formula	symmetry	case	measured	functional	remark	result
tantalum(IV) selenide	-	nanosheet	-	DFT-PBE	-	work function Φ 4.64 eV
wurtzite indium monoantimonide	No. 186	(11-20) face, 11.4 Å film	InSb (phase not stated): electron affinity 4.59 eV (77 K)	DFT-r2SCAN	-	electron affinity 3.73 eV
MnP-type PdSi	Pnma	(001) surface, 9.2 Å film	-	PET-OMat-S (machine-learned potential)	-	surface energy γ 1.35 J/m²
orthorhombic PtNiSi₂	No. 26	-	-	DFT (LDA)	-	ΔEf -0.67 eV per atom
body-centered cubic wolfram	-	(110) face, 11.2 Å film	W (Im-3m): mean surface energy 2.9 J/m² (crystal-vapour)	DFT-PBEsol	-	surface energy γ 3.61 J/m²
cubic Mn₂IrGe	No. 216	As_Ge, 1 in 8	-	DFT-PBEsol	-	ΔE_sub 0.68 eV
elemental bismuth	-	slab model of the (11-20) surface, about 9 Å thick, with Ge for the outermost Bi	-	DFT-PBE	-	N(E) within ~0.2 eV of EF 0.387 states/eV per atom
Ca2PI	R-3m	(11-20) surface, 17.2 Å film	-	DFT (LDA)	-	electron affinity 2.74 eV
tetragonal AgCuAl₂	No. 99	(110) face, 7.9 Å film	-	DFT-PBE	-	N(E) within ~0.2 eV of EF 0.382 states/eV per atom
CuAu-I-type GaSb₀.₅As₀.₅	-	-	-	PET-OMat-S (machine-learned potential)	-	compression modulus 51 GPa
Cu3SbSe4	I-42m	(100) surface, 14.1 Å film	-	DFT-PBEsol	doubtful: the cell's symmetry or starting geometry may have kept it from a lower structure	N(E) within ~0.2 eV of EF 0.515 states/eV per atom
1T-chromium ditelluride	-	nanosheet, 1 layer	-	DFT (LDA)	-	total magnetic moment per atom 0.81 μ_B/atom
Sr2CaMgF8	I4/mmm	-	-	DFT-PBE	doubtful: the cell and its end members may not have kept one structure	formation energy referenced to the P4/mmm phases of SrCaF₄ and SrMgF₄ 3.598 meV per atom
trigonal Mg₂Cd₄SSe₅	No. 156	-	-	PET-OMAD-S (machine-learned potential)	-	ΔEf -0.79 eV per atom
MoSSe	C2/m	sheet, 1 layer	-	PBE+D3(BJ)	-	electron affinity 3.89 eV
TiMoS2Te2	P3m1	-	-	DFT (LDA)	-	N(E) within ~0.4 eV of EF 0.468 states/eV per atom
trigonal ordered Hf₀.₇₅Zr₀.₂₅SSe	No. 156	-	-	PET-MAD-S 1.6 (machine-learned potential)	doubtful: it includes the strain energy of another functional's geometry	ΔEf -1.68 eV per atom
CdIn4As4S	R3m	(11-20) surface, 8.7 Å film	-	DFT-HSE06	-	ionisation energy 5.44 eV
orthorhombic germanium(II) sulfide	-	nanosheet, 3 layers	GeS (Pnma): electron affinity 4.11 eV (photoemission ionisation energy minus band gap)	vdW-DF-C09	-	electron affinity 3.73 eV
NiAs-type CrSb	P63/mmc	-	formation enthalpy -5.999 kJ/mol, or -0.03109 eV/atom (powder, 298 K, high-temperature direct synthesis calorimetry)	DFT-PBE	-	ΔEf 0.12 eV per atom
rhombohedral Sb₂Se₂Te	No. 166	neutral V_Sb, 35-atom cell, from the pure elements	-	PBE+D3	doubtful: it includes the strain energy of another functional's geometry	defect formation enthalpy ΔHf 1.40 eV
rhombohedral PtTe	No. 166	-	volume 22.65 Å³/atom (diffraction)	PBE+D3(BJ)	-	V/N 22.3 Å^3/atom
trigonal Te	P3221	neutral F interstitial, 27-atom cell	-	rev-vdW-DF2	-	maximum atomic displacement in the host lattice 0.260 Å
trigonal TaSiC₂	No. 156	B_Si, 25% B	-	SCAN	-	N(E) within ~0.4 eV of EF 0.348 states/eV per atom